At the AM05 level, wurtzite-derived ZnSiN2 shows a lattice constant a of 5.239 Å, a lattice constant b of 6.238 Å and a lattice constant c of 5.025 Å. Measurements on ZnSiN2 (Pna21) find a = 5.246, b = 6.28, c = 5.022 Å (powder XRD, on the paper's own axes).
At the r2SCAN+D3 level, Zn2Mo3O8 in P63mc shows a lattice constant a of 5.748 Å and a lattice constant c of 9.882 Å. In experiments on it, a = 5.775, c = 9.915 Å (hexagonal).
According to DFT-LDA, monoclinic Ag2MoI4O14 in C2/c has a formation energy of -0.85 eV/atom.
At the revPBE level, TiMn2 in P63/mmc shows a lattice constant a of 4.759 Å and a lattice constant c of 7.875 Å. Measurements on it find a = 4.826, c = 7.924 Å (MgZn2 type (C14)).
According to r2SCAN meta-GGA, LiEuPSe4 in Ama2 has a spin moment of Eu of 6.78 μB.
At the vdW-DF2 level, L21 Ni2VSn shows a lattice constant a of 6.211 Å. Measurements on Ni2VSn (Fm-3m) find a = 6.035 Å (diffraction).
According to DFT (PBE), portlandite Ca(OH)2 has a formation energy of -1.89 eV/atom. In the lab, it shows a formation enthalpy of -986.1 kJ/mol (298.15 K, assessed experimental reference value).
At the mBJ level, tetragonal LaOCl in P4/nmm (on the r2SCAN structure) shows a calculated least direct gap of 4.64 eV.
At the revPBE level, hexagonal LuMnO3 in P63cm shows a volume of 12.4 Å³/atom. In the lab, it shows a volume of 12.04 Å³/atom (diffraction).
According to DFT (PBEsol), cubic EuF2 (remark: the same as without the splitting, since it is a metal in PBEsol) has a highest phonon at Γ with LO-TO splitting of 281 cm⁻¹. In the lab, it shows a zone-centre LO phonon of 347 cm⁻¹ (fluorite, 298 K).
At the LAK level, monoclinic MnB4 in P21/c shows a spin moment of Mn of 0.88 μB.
According to vdW-DF3-opt2, monoclinic Ba2TiO4 has a volume of 17.6 Å³/atom. Experimentally, Ba2TiO4 (P21/c) has a volume of 17.65 Å³/atom (diffraction).
According to r2SCAN meta-GGA, orthorhombic Mg10Si3O14(OH)4 in Pnn2 has an elastic constant C33 of 291 GPa, an elastic constant C44 of 92.6 GPa and an elastic constant C66 of 92.3 GPa.
According to DFT (PBEsol), hexagonal Zr5Ge3 in P63/mcm has a formation energy of -0.88 eV/atom.
According to DFT (PBEsol), InSb-I (remark: without LO-TO splitting) has a highest zone-center phonon frequency of 173 cm-1. Measurements on it find a highest zone-centre phonon of 179.5 cm⁻¹ (300 K, THz-TDS and far-FTIR reflectivity).
At the r2SCAN+rVV10 level, monoclinic Ba2CuTeO6 in C2/m shows a formation energy of -2.08 eV/atom.
According to B3LYP, spinel CdIn2S4 (remark: of the electrons alone, at long wavelengths) has a refractive index of 2.51 and a birefringence of 0.000. Experimentally, it has a refractive index of 2.55.
At the optB88-vdW level, rock-salt CsH shows an elastic constant C33 of 28.8 GPa, an elastic constant C44 of 5.0 GPa and an elastic constant C66 of 5.0 GPa.
According to DFT (PBEsol), orthorhombic PrScO3 in Pnma has a lattice constant a of 5.778 Å, a lattice constant b of 8.001 Å and a lattice constant c of 5.579 Å. In experiments on it, a = 5.78, b = 8.025, c = 5.608 Å (298 K, diffraction, on the paper's own axes).
At the MS2 level, pyrochlore Yb2Ti2O7 shows a volume of 11.4 Å³/atom. Measurements on it find a volume of 11.48 Å³/atom (293 K, diffraction).
At the MS2 level, Cu2SnS3 in Cc shows a volume of 20.2 Å³/atom. Measurements on Cu2SnS3 (Cc) find a volume of 20.06 Å³/atom (293 K, diffraction).
According to HSE06 hybrid DFT, tetragonal SnF4 in I4/mmm has a formation energy of -2.48 eV/atom. Experiment gives it a formation enthalpy of -1171 kJ/mol, or -2.428 eV/atom.
At the rVV10 level, D022 VPt3 in I4/mmm shows a formation energy of -0.42 eV/atom. In the lab, VPt3 (I4/mmm) shows a formation enthalpy of -110 kJ/mol (direct synthesis calorimetry at 1473 K).
According to r2SCAN meta-GGA, demicheleite-(Cl) (BiSCl) in Pnma has a formation energy of -0.78 eV/atom. In experiments on BiSCl (Pnma), the formation enthalpy is -208 kJ/mol (give or take 0.023, at 298 K, from decomposition pressures).